When a random alloy of Hg0.743Mg0.257Te (F-43m) is calculated with HSE06, the calculated band gap is 0.71 eV.

When a statistically disordered mixed crystal of Ti0.062Al0.938N (No. 186) is calculated with HSE06, the calculated band gap is 1.58 eV.

When a statistically disordered mixed crystal of Bi0.625Gd0.375VO4 (No. 141) is calculated with HSE06, the calculated band gap is 4.13 eV.

Experimentally, Lu2O3 (Ia-3) has a band gap of 5.5 eV (optical edge). When Lu2O3 (Ia-3) is calculated with r2SCAN, the calculated band gap is 4.10 eV.

When V3BaO8 (No. 11) is calculated with r2SCAN+U, the calculated band gap is 1.73 eV.

When FeBi4S7 (No. 12) is calculated with r2SCAN, the calculated band gap is 0.63 eV.

We ran HSE06 on a statistically disordered mixed crystal of Ga0.25In0.75Se (No. 187) and found that its calculated band gap is 1.29 eV.

We ran HSE06 on a statistically disordered mixed crystal of Ca0.067Zn0.933Se (No. 216) and found that its calculated band gap is 2.45 eV.